Computed values

When SnS2 (P-3m1) is measured, the thermal conductivity is 3.45 W/(m K) (nanostructure, 16 nm, in the basal plane, 295 K, microfabricated thermoelectric measurement platform). Calculations on 2H-SnS2 (P-3m1) with PET-OMAD-S+D3(BJ) (machine-learned potential) yield a mean lattice thermal conductivity at 300 K of 9.765 W/(m K), a lattice thermal conductivity across the c axis at 300 K of 13.24 W/(m K), a lattice thermal conductivity along the c axis at 300 K of 2.804 W/(m K) and a mean lattice thermal conductivity at 300 K with a single isotope of each element of 10.04 W/(m K).

Calculations on Ta₃ZrTi₂N₆ (P4/mmm) with PET-OMat-S (machine-learned potential) (remark: without LO-TO splitting) yield a highest zone-center phonon of 611 cm-1.

With hybrid DFT (HSE06), we obtain for Fr₃At₂IBr₃Cl₃ (Cm) (remark: doubtful: it includes the strain energy of another functional's geometry) an energy of mixing from FrIBrCl and FrAtBrCl in the R3m structure of -0.117 meV/atom.

With hybrid DFT (HSE06), we obtain for GaAl3PAs3 (Amm2) (+1.5% biaxial strain in the (001) plane) a theoretical smallest direct gap of 1.841 eV.

Calculations on Pd₇Cd (Fm3̄m) (+2.4% uniaxial strain along [110], other dimensions held) with HISS yield a theoretical band gap of 0.00 eV.

With DFT (r2SCAN), we obtain for CaO₂ (Immm) a lowest optical phonon at the zone centre (negative if imaginary) of 235.3 cm⁻¹, a mean lattice thermal conductivity at 300 K of 13.84 W/(m K) and a mean lattice thermal conductivity at 300 K with a single isotope of each element of 13.98 W/(m K).

Calculations on skippenite (Bi₂Se₂Te) (+3.6% shear strain between [1-100] and [11-20]) with PET-OMat-S+D3(BJ) (machine-learned potential) yield a lowest optical phonon at the zone centre (negative if imaginary) of 40.09 cm⁻¹.

Calculations on W2IrNi (Pmm2) with BEEF-vdW yield a density of states within about 0.2 eV of the Fermi level of 0.677 states/eV per atom and a mean Fermi velocity of 4.146 10⁵ m/s.

Calculations on V₂AuCu (P4/mmm) with DFT-PBEsol yield an elastic Debye temperature of 381.6 K.

With DFT-PBEsol, we obtain for ScHfN (P6̄m2) a resistivity times mean free path, ρλ (in the basal plane) of 25.36 10⁻¹⁶ Ω m², a resistivity times mean free path, ρλ (along c) of 36.41 10⁻¹⁶ Ω m², a Poisson's ratio (Hill average) of 0.251, a longitudinal speed of sound in a polycrystal of 5.305 km/s, a transverse speed of sound in a polycrystal of 3.060 km/s and an elastic Debye temperature of 409.6 K.

Calculations on Rb4SeTe (R-3m) with PET-OMat-S+D3(BJ) (machine-learned potential) yield a volume of 46.4 Å³/atom.

Calculations on beta-cristobalite SiO2 (I-42d) (+4.5% shear strain between [110] and [001]) with Tersoff (force field) yield a lowest optical phonon at the zone centre (negative if imaginary) of 139.0 cm⁻¹.

Calculations on PbZnHg₂S₄ (I4̄2m) with DFT-PBEsol (remark: doubtful) yield a static dielectric constant of 16.5.

With hybrid DFT (HSE06), we obtain for CuIr₃ (Cmmm) (-1.2% uniaxial strain along [100]) (remark: without LO-TO splitting) a highest zone-center phonon of 234 cm-1.

With DFT (r2SCAN), we obtain for PbO₂ (C2/m) (at 12 GPa) a lowest optical phonon at the zone centre (negative if imaginary) of 36.00 cm⁻¹.

Calculations on Ba₃HfZr₂O₉ (P3̄m1) (+1.12% shear strain between [0001] and [11-20]) with DFT (r2SCAN) yield an energy relative to the unstrained cell of 0.642 meV/atom and a shear stress of 1.243 GPa.